We ran TASK on the palladium silver bromide PdAgBr$_6$ in C2/m (+0.5% (001) biaxial strain) and found that its near-Fermi-level density of states (DOS, window half-width ≈ 0.2 eV) is 0.348 states/eV per atom.
We ran mBEEF on BeCu2PbS4 in I-42m and found that its near-Fermi-level density of states (DOS, window half-width ≈ 0.2 eV) is 0.345 states/eV per atom.
We ran v2-sregTM on V2IrRh in Cmmm (+3.6% shear strain between [100] and [001]) and found that its near-Fermi-level density of states (DOS, window half-width ≈ 0.2 eV) is 0.628 states/eV per atom.
We ran r2SCAN on L10 VRh (-1% uniaxial deformation along [100]) and found that its near-Fermi-level density of states (DOS, window half-width ≈ 0.2 eV) is 1.029 states/eV per atom, its average Fermi velocity is 4.628 10⁵ m/s, its strain-induced change in total energy is 1.475 meV per atom and its uniaxial stress (tension positive) is -3.357 GPa.
When TiMnIrCu intermetallic in P4$_2$/mmc is calculated with PBEsol+SOC, the near-Fermi-level density of states (DOS, window half-width ≈ 0.2 eV) is 0.585 states/eV per atom, the largest atomic spin magnetic moment is 2.959 Bohr magnetons and the maximum absolute m$_{orb}$ over all atomic sites is 0.044 Bohr magnetons.
When RuPtAgAl intermetallic in F$\bar{4}$3m is calculated with r²SCAN-L, the near-Fermi-level density of states (DOS, window half-width ≈ 0.2 eV) is 0.970 states/eV per atom, the average Fermi velocity is 2.741 10⁵ m/s, the spin polarization near the Fermi level is -39.81 % and the largest atomic spin magnetic moment is 0.672 Bohr magnetons.
When the molybdenum titanium telluride MoTiTe$_4$ in P$\bar{6}$m2 is calculated with rev-vdW-DF2, the near-Fermi-level density of states (DOS, window half-width ≈ 0.2 eV) is 0.347 states/eV per atom.
When LiSc$_4$Ru$_2$ intermetallic in R$\bar{3}$m is calculated with HSE06, the near-Fermi-level density of states (DOS, window half-width ≈ 0.2 eV) is 0.543 states/eV per atom, the Hill-averaged shear modulus G$_H$ is 22.40 GPa, the aggregate Young's modulus Y (VRH) is 62.25 GPa, the elastic stiffness coefficient c$_{11}$ is 121.0 GPa, the elastic stiffness coefficient c$_{12}$ is 80.73 GPa and the elastic stiffness coefficient c$_{13}$ is 78.01 GPa.
When CoNi$_5$ intermetallic in Cmmm is calculated with rMS-RPBEl, the near-Fermi-level density of states (DOS, window half-width ≈ 0.2 eV) is 0.952 states/eV per atom, the spin polarization near the Fermi level is -66.67 % and the largest atomic spin magnetic moment is 1.803 Bohr magnetons.
When the sodium copper nitride Na$_5$CuN$_2$ in I4/mmm (uniaxial ε_[001] = +1%, ε$_⊥$ = 0) is calculated with LDA, the near-Fermi-level density of states (DOS, window half-width ≈ 0.2 eV) is 0.393 states/eV per atom, the strain-induced change in total energy is 0.691 meV per atom and the uniaxial stress (tension positive) is 1.210 GPa.
We ran r2SCAN on Ni$_2$Ag$_2$In$_5$Bi intermetallic in P3m1 and found that its near-Fermi-level density of states (DOS, window half-width ≈ 0.2 eV) is 0.455 states/eV per atom.
When ZrAu5Ag2 in I4/mmm (on the lattice of ZrPd5Ag2) is calculated with WC, the near-Fermi-level density of states (DOS, window half-width ≈ 0.2 eV) is 0.351 states/eV per atom.
When V2GaB in P63/mmc (on the lattice of V2GaC) is calculated with PBEsol, the near-Fermi-level density of states (DOS, window half-width ≈ 0.2 eV) is 0.319 states/eV per atom.
When AgInSn$_5$ intermetallic in P4/mmm is calculated with HISS+SOC, the near-Fermi-level density of states (DOS, window half-width ≈ 0.2 eV) is 0.391 states/eV per atom.
When the titanium molybdenum ruthenium nitride Ti$_2$MoRuN$_4$ in P$\bar{6}$m2 is calculated with HSE06, the near-Fermi-level density of states (DOS, window half-width ≈ 0.2 eV) is 0.381 states/eV per atom.
We ran PBEsol on the lead germanide PbGe$_3$ in P$\bar{4}$m2 (+0.5% (110) biaxial strain) and found that its near-Fermi-level density of states (DOS, window half-width ≈ 0.2 eV) is 0.123 states/eV per atom, its strain-induced change in total energy is 0.321 meV per atom and its mean biaxial stress (tension positive) is 0.391 GPa.
When NbAl$_6$ intermetallic in C2/m (-0.8% uniaxial deformation along [001]) is calculated with r2SCAN, the near-Fermi-level density of states (DOS, window half-width ≈ 0.2 eV) is 0.461 states/eV per atom, the strain-induced change in total energy is 0.645 meV per atom and the uniaxial stress (tension positive) is -1.428 GPa.
When Ag$_6$CdGa intermetallic in P4/mmm is calculated with r²SCAN+SOC, the near-Fermi-level density of states (DOS, window half-width ≈ 0.2 eV) is 0.305 states/eV per atom.
When Cu3Au-type Mn$_3$Ge is calculated with r²SCAN+rVV10, the near-Fermi-level density of states (DOS, window half-width ≈ 0.2 eV) is 0.606 states/eV per atom, the average Fermi velocity is 2.823 10⁵ m/s, the spin polarization near the Fermi level is -45.23 % and the largest atomic spin magnetic moment is 3.178 Bohr magnetons. Experiment gives it an ordered moment of 0.87 μB (powder, for Mn, saturation magnetisation per Mn).
When MgNi$_4$Zn$_3$ intermetallic in P4/mmm is calculated with HSE06, the near-Fermi-level density of states (DOS, window half-width ≈ 0.2 eV) is 0.199 states/eV per atom.
When WPt$_4$Ir$_3$ intermetallic in I4/mmm is calculated with HSE06, the near-Fermi-level density of states (DOS, window half-width ≈ 0.2 eV) is 0.685 states/eV per atom.
We ran WC on Co$_5$Pd$_2$Ni intermetallic in R3m (remark: doubtful: the average over energy may be far from the value at the Fermi level itself, and can even change the other way) and found that its near-Fermi-level density of states (DOS, window half-width ≈ 0.2 eV) is 1.087 states/eV per atom.
When V3PdCu in I4mm (+3% biaxial strain in the (001) plane) is calculated with SCAN, the near-Fermi-level density of states (DOS, window half-width ≈ 0.2 eV) is 0.798 states/eV per atom.
When the zirconium vanadium sulfide ZrV$_2$S in Cmcm is calculated with r2SCAN, the near-Fermi-level density of states (DOS, window half-width ≈ 0.2 eV) is 0.530 states/eV per atom, the Hill-averaged shear modulus G$_H$ is 106.5 GPa, the aggregate Young's modulus Y (VRH) is 265.9 GPa, the Poisson's ratio from the Hill-averaged bulk and shear moduli is 0.249, the longitudinal sound velocity v$_l$ (polycrystalline) is 7.087 km/s and the transverse wave speed c$_T$ in a polycrystalline solid is 4.099 km/s.